rSCAN predicts that a (10-10)-oriented surface of cadmoselite (CdSe) (3.7 Å slab) has a computed minimum vertical band gap of 2.098 eV. In the lab, bulk CdSe (P63mc) shows a band gap of 1.73 eV (bulk).
hybrid DFT (HSE06) predicts that a (11-20)-oriented surface of TlInS2-II (3.8 Å slab) has a computed minimum vertical band gap of 2.623 eV. Measurements on bulk TlInS2 (monoclinic layered, C2/c) find a smallest direct gap of 2.28 eV (300 K, optical measurements).
PBE0@PBE predicts that SnF2 [P41212] has a computed minimum vertical band gap of 5.652 eV.
HSE06@PBE gives a (100)-oriented surface of β-Ga2O3 (12.1 Å slab) a computed minimum vertical band gap of 3.653 eV. Measurements on bulk Ga2O3 (β, C2/m) find a smallest direct gap of 4.9 eV (ARPES).